First-principles data

[GGA-PBE] orthorhombic ammonia borane (NH₃BH₃): volume per atom = 9.1 Å³/atom [observed: volume = 8.22 Å³/atom (200 K, diffraction)]
[r²SCAN] LaCuSn (P6₃/mmc): volume per atom = 25.2 Å³/atom
[r2SCAN+U] CoFe₄GaO₈ (P2/m): volume per atom = 10.7 Å³/atom
[r²SCAN] LiPuO₃ (P6₃/mmc): volume per atom = 11.4 Å³/atom